Q: What does r2SCAN+D3(BJ) give for Al2Mg2Se5 (space group #164) (at 3 GPa)?
A: The hole mass (harmonic mean over directions) is 0.672 m_e.

Task: estimate the r2SCAN result for Ta3Ge (space group I-4) (+1.5% biaxial strain in the (001) plane).
Answer: volume 17.7 Å³/atom

Task: estimate the r2SCAN result for TiNbPb2As2 (space group P4mm).
Answer: density of states within about 0.2 eV of the Fermi level 0.395 states/eV per atom

Task: estimate the HSE06 result for CuPd2Sn (space group #123) (on the lattice of Pd2AgSn).
Answer: density of states within about 0.2 eV of the Fermi level 0.437 states/eV per atom

Q: What does r2SCAN give for C2RhU2 (space group #139)?
A: The density of states within about 0.2 eV of the Fermi level is 0.793 states/eV per atom, the spin polarisation near the Fermi level is 74.24 % and the largest spin moment on one atom is 1.175 μB.

Q: What does LDA give for CMn2 (space group #140)?
A: The magnetic moment is 0.27 μB/atom.

Task: estimate the HSE06 result for Cu5Hg (space group #38).
Answer: density of states within about 0.2 eV of the Fermi level 0.232 states/eV per atom

Q: What does LDA give for InMn2Rh3 (space group #123)?
A: The density of states within about 0.2 eV of the Fermi level is 0.682 states/eV per atom, the spin polarisation near the Fermi level is 70.61 % and the largest spin moment on one atom is 3.356 μB.

Task: estimate the HSE06 result for MnNiO8Te2 (space group #164) (remark: doubtful: the run may have ended in a false, metastable or unconverged electronic or spin state).
Answer: largest spin moment on one atom 2.810 μB

Q: What does r2SCAN give for LaNaNb2O6 (space group #123)?
A: The calculated band gap is 0.00 eV.

Q: What does r2SCAN give for Cl8Mn3Na2 (space group #166) (spins 120° order)?
A: The magnetic moment is 0.00 μB/atom.

Task: estimate the PET-OMat-S (machine-learned potential) result for Ta5Fe4Cu (space group P4/mmm).
Answer: lowest optical phonon at the zone centre (negative if imaginary) 42.46 cm⁻¹

Q: What does MACE-MPA-0 (machine-learned potential) give for NaLi2CrO4 (space group I-42m) (remark: without LO-TO splitting)?
A: The highest zone-center phonon is 718 cm-1.

Q: What does MACE-MPA-0 (machine-learned potential) give for Ca2LiIn3Al4 (space group P-4m2)?
A: The shear modulus (Hill average) is 13.72 GPa, the Young's modulus (Hill average) is 37.14 GPa, the elastic constant C11 is 60.41 GPa, the elastic constant C12 is 29.19 GPa, the elastic constant C13 is 31.35 GPa and the elastic constant C33 is 78.90 GPa.

Task: estimate the PBEsol+U result for AlF6NiTl (space group #149) (+3.6% biaxial strain in the (0001) plane).
Answer: calculated band gap 4.15 eV

Task: estimate the MACE-MPA-0 (machine-learned potential) result for Ag2Cs3I (space group #123) (-3% uniaxial strain along [100]).
Answer: energy relative to the unstrained cell 2.269 meV/atom and uniaxial stress, positive in tension -0.514 GPa

Task: estimate the rev-vdW-DF2 result for C28H14Cl2N4 (space group #2) (+0.75% biaxial strain in the (001) plane) (remark: doubtful: the gap is so narrow that the bands may be crossed or inverted).
Answer: calculated band gap 0.10 eV

Q: What does PBEsol give for B19 PtV?
A: The density of states within about 0.2 eV of the Fermi level is 0.980 states/eV per atom and the mean Fermi velocity is 3.147 10⁵ m/s.

Task: estimate the optB88-vdW result for copper(I) tetrabromoaluminate (CuAlBr4) (space group #82) (remark: doubtful: it relaxed to a cell whose proportions differ from the given one's by over 8%).
Answer: volume 28.4 Å³/atom
In experiments on CuAlBr4 (P-42c), the volume is 29.04 Å³/atom (293 K, diffraction).

Task: estimate the r2SCAN-L result for Al5AsIn2Sb6 (space group #160) (-3% biaxial strain in the (0001) plane).
Answer: calculated band gap 0.18 eV

Q: What does MS0 give for Ca6MoO18W3 (space group #146) (remark: doubtful: it includes the strain energy of another functional's geometry)?
A: The formation energy is -2.78 eV/atom.

Q: What does r2SCAN give for CuInSn6 (space group #148)?
A: The volume is 25.9 Å³/atom.

Q: What does PBEsol give for CoPtSi2Sr2 (space group #115)?
A: The volume is 22.6 Å³/atom.

Task: estimate the PBEsol result for AuCo4Ta (space group #216).
Answer: density 13.97 g/cm³, mean distance to the nearest neighbour 2.478 Å, lattice constant a 6.632 Å and mean distance from the Co site to its 6 nearest neighbours 2.345 Å

Task: estimate the LDA result for KNaZnCdSbAs (space group P3m1).
Answer: formation energy -0.35 eV/atom

Task: estimate the PBEsol result for paraelectric LiNbO3 (space group R-3c).
Answer: elastic constant C33 267.9 GPa, elastic constant C44 101.3 GPa, Poisson's ratio (Hill average) 0.242, longitudinal speed of sound in a polycrystal 7.755 km/s, transverse speed of sound in a polycrystal 4.525 km/s and elastic Debye temperature 680.6 K
Experimentally, LiNbO3 (R3c) has a longitudinal speed of sound of 6.6 km/s (single crystal) and a Debye temperature of 583 K (4 to 10 K, calorimetric, niobium-rich crystal, heat capacity). Experimentally, LiNbO3 (trigonal, R3c) has a Poisson's ratio of 0.258 (single crystal, 293 K, Hill average of single-crystal constants, adiabatic, resonance) and a transverse speed of sound of 3.777 km/s (single crystal, 293 K, Hill average of single-crystal constants, adiabatic, resonance).

Task: estimate the PBEsol result for Hg4Se2SnTe3 (space group #160).
Answer: density of states within about 0.2 eV of the Fermi level 0.295 states/eV per atom

Q: What does PBEsol give for guanajuatite (bismuth selenide) (+1.5% uniaxial strain along [010])?
A: The volume is 27.6 Å³/atom.
When unstrained Bi2Se3 (Pnma) is measured, the volume is 28.11 Å³/atom (diffraction).

Q: What does PBEsol give for CoCuInSb (space group #10) (+1.6% uniaxial strain along [010])?
A: The volume is 17.3 Å³/atom.

Task: estimate the PBEsol result for h-tungsten trioxide (space group #191) (-1% biaxial strain in the (11-20) plane).
Answer: volume 14.8 Å³/atom
Experiment gives unstrained WO3 (P6/mmm) a volume of 14.99 Å³/atom (diffraction).

Task: estimate the PBEsol result for AuO2Rh (space group #166) (remark: doubtful: two programs disagree under PBEsol).
Answer: formation energy -0.57 eV/atom

Q: What does HSE12s give for AsBePSn (space group #24)?
A: The calculated band gap is 1.25 eV.